First-principles data

Compound & Symmetry & measured & Theory & Net magnetic moment [μB/atom] \\
\hline
As1 Ni1 O4 Rb1 & R$\bar{3}$ & - & r²SCAN+U & 0.00 \\
Li5 O5 Sb1 & C2/c & - & r2SCAN & 0.00 \\
Al2 Ca4 O11 Si2 & C2/c & - & r²SCAN+rVV10 & 0.00 \\
scandium tungstate & Pbcn & - & HSE06 & 0.00 \\
O3 Sn1 Zr1 & R$\bar{3}$ & - & r²SCAN+rVV10 & 0.00 \\
Cd1 Zr2 & I4/mmm & - & r2SCAN & 0.00 \\
As6 Mn2 Ni1 O24 V3 & R3 & - & r²SCAN+U & 0.08 \\
As4 Cd2 Si1 Sn1 & I$\bar{4}$ & - & r2SCAN & 0.00 \\
Na1 Te3 Y2 & Immm & - & r2SCAN & 0.00 \\
Ba1 Mg1 Pb1 & P4/nmm & - & r2SCAN & 0.00 \\
L10 NiPt & P4/mmm & Ni0.5Pt0.5 (alloy, Fm-3m): saturation moment per atom = 0.22 μB (average moment per atom) & OFR2 & 0.53 \\
alpha-SrSiO3 & C2/c & - & HSE06 & 0.00 \\
germanium dioxide & I$\bar{4}$2d & - & r2SCAN & 0.00 \\
Al3 Si1 & Pm$\bar{3}$m & - & r2SCAN & 0.00 \\
Al2 O5 Si1 & Pnnm & - & HSE06 & 0.00 \\
Ag1 Cd1 Sb1 & F$\bar{4}$3m & - & r2SCAN & 0.00 \\